Calculated properties

## ordered Ga0.5Al0.5As [#160]
GW (G0W0@PBE) results
theoretical smallest direct gap: 1.881 eV

## Ge5Si3 [P3m1], -3.6% uniaxial strain along [0001]
DFT (r2SCAN) results
theoretical smallest direct gap: 0.186 eV

## YInAlN3 [#12]
hybrid DFT (HSE06) results
theoretical smallest direct gap: 2.961 eV

## rutile germania
hybrid DFT (HSE06) results
theoretical smallest direct gap: 3.885 eV
experimental value: band gap 4.6 eV (rutile, single crystal, spectroscopic ellipsometry)

## BaSrTi2O6 [Amm2], +0.5% biaxial strain in the (010) plane
DFT (PBE) results
theoretical smallest direct gap: 2.376 eV
experimental value: BaSrTi2O6 (alloy, Pm-3m): smallest direct gap 3.96 eV (film, optical transmittance)

## CaZn3O4 [#160], -3.6% axial strain along [11-20] at fixed cross-section
DFT (r2SCAN) results
theoretical smallest direct gap: 1.357 eV

## SrCaTi2O6 [#44]
LDA+U results
theoretical smallest direct gap: 2.689 eV

## LaYAl2O6 [#123]
DFT (PBE) results
theoretical smallest direct gap: 3.550 eV

## niobium(V) oxide (Nb2O5) [#139]
DFT (PBEsol) results
theoretical smallest direct gap: 0.996 eV
experimental value: Nb2O5 (orthorhombic, Pbam): band gap 3.5 eV

## tantala (Ta2O5) [#65], -1.6% equibiaxial strain in (001)
DFT (PBE) results
theoretical smallest direct gap: 2.849 eV
experimental value: unstrained Ta2O5 (Amm2): band gap 4.0 eV (powder, diffuse reflectance)

## sodium lutetium sulfide (NaLuS2) [#166], shear strain of +2.4% between the [1-100] and [11-20] directions
DFT (PBE) results
theoretical smallest direct gap: 3.157 eV

## strontium cyanamide (SrCN2) [#166], using the CaCN2 cell parameters
HSE06@PBE results
theoretical smallest direct gap: 5.429 eV